Simulation summary

Formula & Space group & Case & Theory & Cell volume per atom [Å^3/atom] & experiment \\
\hline
tetragonal CaReSb₂ & P4/nmm & - & DFT-r2SCAN & 24.3 & - \\
monoclinic TaV₃Co₄Ge₄ & Pm & - & DFT-r2SCAN & 12.9 & - \\
hexagonal ZrPd₂Ga & P6₃/mmc & - & DFT-PBEsol & 16.7 & - \\
Ga2Te5 & Cmc21 & - & r²SCAN+rVV10 & 32.5 & - \\
rhombohedral In₂GaAlP₄ & R3m & -0.8% (0001) biaxial strain & DFT-r2SCAN & 22.7 & - \\
tetragonal Ti₄NiAg & P4/mmm & - & r²SCAN+rVV10 & 15.6 & - \\
trigonal MnSe & P3̄m1 & +2% (0001) biaxial strain & r²SCAN+rVV10 & 24.8 & unstrained MnSe (P63mc): volume 24.70 Å³/atom (diffraction) \\
monoclinic HfTiFe₃Sb₂ & Cm & ordered R3m structure & DFT-HSE06 & 15.1 & - \\
tetragonal Ru₃ZnSn₂ & P4/mmm & under 9 GPa pressure & SOGGA11 & 15.3 & - \\
trigonal HgSe & P3₂21 & uniaxial strain ε = +0.8% along [11̄00] & PET-MAD-S 1.6 (machine-learned potential) & 28.1 & unstrained HgSe (F-43m): volume 28.07 Å³/atom (diffraction) \\
orthorhombic VNiSi & Pnma & uniaxial strain ε = -2.4% along [001] & DFT-r2SCAN & 11.9 & - \\
tetragonal Co₄Si & I4/m & collinear AFM, moments changing sign from one (001) plane to the next & DFT-PBEsol & 10.0 & - \\